{"formula": "Bi2Te2O", "case": "freestanding sheet", "xc": "PBE+D3", "remark": "doubtful", "CBM depth below vacuum [eV]": 4.0}
{"formula": "In5Bi3", "sg": "I4/mcm", "experiment": "a = 8.544, c = 12.68 Å (X-ray powder diffraction)", "xc": "DFT-PBE", "remark": "doubtful", "c-axis lattice parameter [Å]": 13.33}
{"formula": "Mn2SeTe", "case": "freestanding sheet", "xc": "DFT-PBE", "near-Fermi-level density of states (DOS, window half-width ≈ 0.2 eV) [states/eV per atom]": 0.553, "spin polarisation in the vicinity of the Fermi level [%]": 43.24, "highest spin moment of any atom [μB]": 1.510}
{"formula": "Co2Ni2Cu4Al7", "sg": "P3m1, no. 156", "case": "(0001) biaxial strain, ε = -2.4%", "xc": "MACE-MPA-0 (machine-learned potential)", "strain energy Es [meV atom⁻¹]": 13.57, "average in-plane stress (σxx + σyy)/2 (tensile > 0) [GPa]": -6.618}
{"formula": "w-BN", "sg": "P63mc", "case": "+1.5% biaxial strain in the (10-10) plane", "experiment": "BN (hexagonal (layered), P63/mmc): smallest direct gap 6.42 eV (film, 300 K, photocurrent excitation spectroscopy)", "xc": "GFN1-xTB (tight binding)", "calculated minimum direct band gap [eV]": 9.056}
{"formula": "Sr3V2O8", "sg": "R-3m", "case": "+1.2% uniaxial strain along [0001]", "xc": "DFT-PBEsol", "average strain perpendicular to the loading direction [%]": -0.451}
{"formula": "CuIn", "sg": "R-3m, no. 166", "xc": "DFT-r2SCAN", "enthalpy of formation [eV per atom]": 0.2}
{"formula": "sudburyite (palladium antimonide)", "case": "initial symmetry P63/mmc", "xc": "DFT-r2SCAN", "near-Fermi-level density of states (DOS, window half-width ≈ 0.2 eV) [states/eV per atom]": 0.437, "mean carrier speed at the Fermi energy [10⁵ m/s]": 8.025}
{"formula": "CrMn2S3", "sg": "C2/m, no. 12", "xc": "DFT-r2SCAN", "remark": "doubtful: it includes the strain energy of another functional's geometry", "enthalpy of formation [eV per atom]": -0.8}
{"formula": "Pb3Si5", "sg": "C222, no. 21", "xc": "DFT (LDA)", "volume per atom [Å³/atom]": 21}
{"formula": "δ-tungsten mononitride", "case": "+1.6% uniaxial deformation along [1-100]", "experiment": "unstrained WN (P-6m2): volume 10.23 Å³/atom (diffraction)", "xc": "SevenNet-0 (machine-learned potential)", "volume per atom [Å³/atom]": 10}
{"formula": "B2NP", "sg": "Cmm2, no. 35", "xc": "GFN1-xTB (tight binding)", "effective mass of electrons [m_e]": 0.79}
{"formula": "AuLiZn2", "sg": "Fm-3m", "xc": "vdW-DF-cx", "bulk modulus B0 [GPa]": 93}
{"formula": "Hf2TeSeS2", "case": "sheet, +0.5% biaxial strain in its plane", "xc": "DFT-r2SCAN", "CBM depth below vacuum [eV]": 4.9}
{"formula": "Hf3NbO8", "sg": "Pm-3m, no. 221", "case": "external pressure of 4.5 GPa", "xc": "CHGNet 0.3.0 (machine-learned potential)", "volume per atom [Å³/atom]": 11}
{"formula": "SnO", "sg": "Cmce", "experiment": "SnO (P4/nmm): formation enthalpy -285.8 kJ/mol, or -1.481 eV/atom (298 K, Barin thermochemical tables)", "xc": "DFT-r2SCAN", "remark": "doubtful: it includes the strain energy of another functional's geometry", "enthalpy of formation [eV per atom]": -1.2}
{"formula": "Ba3HfSn2O9", "sg": "P4/mmm, no. 123", "xc": "MACE-MPA-0 (machine-learned potential)", "lowest optical phonon frequency at Γ (imaginary shown as negative) [cm-1]": 68.07}
{"formula": "SnO2 (stannic oxide)", "sg": "P42/nmc, no. 137", "experiment": "SnO2 (P42/mnm): electron mass 0.3 m_e (density-of-states)", "xc": "DFT-PBEsol", "effective mass of electrons [m_e]": 0.13}
{"formula": "CoAg", "sg": "P-6m2", "case": "spins alternating (10-11) planes", "xc": "DFT-PBEsol", "near-Fermi-level density of states (DOS, window half-width ≈ 0.4 eV) [states/eV per atom]": 1.542, "highest spin moment of any atom [μB]": 1.498, "total energy with respect to the ferromagnetically initialised solution [meV per Co atom]": 186.2}
{"formula": "Ni3SeO6", "sg": "R3", "case": "+1% biaxial strain in the (10-10) plane", "xc": "DFT-r2SCAN", "remark": "not the ground state", "highest spin moment of any atom [μB]": 1.646}
{"formula": "Nb2W5", "sg": "C2/m, no. 12", "xc": "MACE-MPA-0 (machine-learned potential)", "enthalpy of formation [eV per atom]": -0.1}
{"formula": "Pb3C2Ge", "sg": "Imm2, no. 44", "xc": "PW91", "near-Fermi-level density of states (DOS, window half-width ≈ 0.2 eV) [states/eV per atom]": 0.160}
{"formula": "GaAl3As4", "sg": "Pm, no. 6", "experiment": "Ga0.25Al0.75As (alloy, F-43m): smallest direct gap 2.42 eV (300 K, Schottky barrier photoresponse)", "xc": "mBJ", "calculated minimum direct band gap [eV]": 1.810}
{"formula": "CdCl2-type nickel dichloride", "case": "(0001) biaxial strain, ε = -1%", "experiment": "unstrained NiCl2 (R-3m): volume 20.31 Å³/atom (diffraction)", "xc": "rev-vdW-DF2", "volume per atom [Å³/atom]": 19}
{"formula": "1T-platinum ditelluride", "case": "constrained to the VTe2 lattice", "xc": "vdW-DF-cx", "near-Fermi-level density of states (DOS, window half-width ≈ 0.2 eV) [states/eV per atom]": 0.660}
{"formula": "RuCu3Al8", "sg": "C2, no. 5", "xc": "DFT-PBE", "near-Fermi-level density of states (DOS, window half-width ≈ 0.4 eV) [states/eV per atom]": 0.392}
{"formula": "AlTaO4 (aluminium tantalate)", "sg": "Cmmm, no. 65", "case": "external pressure of 3 GPa", "xc": "DFT-HSE06", "calculated band-gap energy [eV]": 3.4}
{"formula": "Hf3Nb5N8", "sg": "Fmm2, no. 42", "case": "+3% biaxial strain parallel to (001), zero out-of-plane strain", "xc": "DFT-PBEsol", "remark": "doubtful: the average over energy may be far from the value at the Fermi level itself, and can even change the other way", "near-Fermi-level density of states (DOS, window half-width ≈ 0.4 eV) [states/eV per atom]": 0.349}
{"formula": "SrMgFeH6", "sg": "F-43m", "case": "on the lattice of CaMgFeH6", "xc": "DFT-PBEsol", "lowest optical phonon frequency at Γ (imaginary shown as negative) [cm-1]": 187.9, "orientationally averaged electronic relative permittivity εr,∞": 5.646, "mean long-wavelength refractive index": 2.376, "extraordinary minus ordinary refractive index": 0.000}
{"formula": "SnS (tin(II) sulfide)", "sg": "P63/mmc, no. 194", "xc": "DFT (LDA)", "near-Fermi-level density of states (DOS, window half-width ≈ 0.2 eV) [states/eV per atom]": 0.214, "mean carrier speed at the Fermi energy [10⁵ m/s]": 6.846, "E − E(Pnma) [meV atom⁻¹]": 122.9}
{"formula": "Tl4Ga4S3Se5", "sg": "P3m1", "case": "-2% biaxial strain in the (0001) plane", "xc": "PBE+D3(BJ)", "volume per atom [Å³/atom]": 26}
{"formula": "SnS2 (tin(IV) sulfide)", "case": "freestanding sheet", "xc": "DFT-PBE", "lowest optical phonon frequency at Γ (imaginary shown as negative) [cm-1]": 186.0}